At the r²SCAN level, KAuP in P63/mmc shows a magnetic moment of 0.1 μB per atom.

At the HSE level, sodium germanate (Na2GeO3) in Cmc2_1, #36 shows an average volume per atom of 14 Å^3/atom. As measured, it has a volume of 13.78 Å³/atom (diffraction).

According to GGA-PBE, Y3Zr2Si3 in P6_3/mcm, #193 has an average volume per atom of 22 Å^3/atom.

At the r2SCAN+rVV10 level, BaPbTe2 in R-3m, #166 shows a ρ_calc of 6.44 g/cm^3 and a cohesion energy of 3.85 eV/atom.

According to GGA-PBE, Li5B6C6 in P-31m, #162 has a ρ_calc of 2.06 g/cm^3, a ΔE vs. competing phases of 57 meV atom⁻¹, a cohesion energy of 5.74 eV/atom and a DOS(E_F) of 0.22 per eV per atom.

At the r²SCAN level, Ba3VO5 in I4/mcm shows an average volume per atom of 17 Å^3/atom.

According to r2SCAN+rVV10, zinc-blende InAs in F-43m has an average volume per atom of 28 Å^3/atom. In experiments on it, the volume is 27.79 Å³/atom (diffraction).

According to GGA-PBE, manganese(II) metaphosphate (MnP2O6) in I4_122, #98 has a magnetic moment of 0.0 μB per atom.

According to r²SCAN, CaPt3 in Pm-3m, #221 has a magnetic moment of 0.0 μB per atom.

At the r²SCAN level, half-Heusler titanium cobalt antimonide in F-43m, #216 shows an average volume per atom of 17 Å^3/atom.

At the r2SCAN+rVV10 level, Bi2HgSe4 in Cmc2_1, #36 shows a magnetic moment of 0.0 μB per atom.

According to GGA-PBE, Cs6InAs3 in P2_1/m, #11 has a ρ_calc of 4.42 g/cm^3 and a cohesion energy of 1.94 eV/atom.

According to r2SCAN+rVV10, Cs3Cd2F7 in I4/mmm, #139 has a magnetic moment of 0.0 μB per atom.

At the PBE0 level, TiVF6 in Fm-3m, #225 shows a computed energy band gap of 2.5 eV.

At the r2SCAN0 level, LuYCl6 in C2, #5 shows an average volume per atom of 31 Å^3/atom.

At the r2SCAN+rVV10 level, HfZrI4 in P2_1/m, #11 shows a heat of formation of -0.9 eV/atom.

At the r²SCAN level, half-Heusler TaFeSb shows a heat of formation of -0.2 eV/atom.

At the r²SCAN level, CaNiRh2B2 in Cmmm, #65 shows an average volume per atom of 12 Å^3/atom.

At the r2SCAN+rVV10 level, ZnPtTe2 in P4_2/mmc, #131 shows a heat of formation of -0.3 eV/atom.

At the r²SCAN level, LaRh2Ir3 in P6/mmm, #191 shows a ρ_calc of 14.55 g/cm^3, a cohesion energy of 6.42 eV/atom and a DOS(E_F) of 1.11 per eV per atom.

At the r2SCAN+U fit to orders, mean field level, K2CrOF5 in Cmcm, #63 shows a mean-field Néel temperature T_N from energy mapping of 1 K.

At the r²SCAN level, EuIr5 in P6/mmm shows a heat of formation of -0.2 eV/atom.

According to r²SCAN, Fe8P in R-3, #148 has a heat of formation of -0.1 eV/atom.

According to r²SCAN, RuTeSe in P2_13, #198 has a ρ_calc of 8.52 g/cm^3, a ΔE vs. competing phases of 16 meV atom⁻¹ and a cohesion energy of 4.14 eV/atom.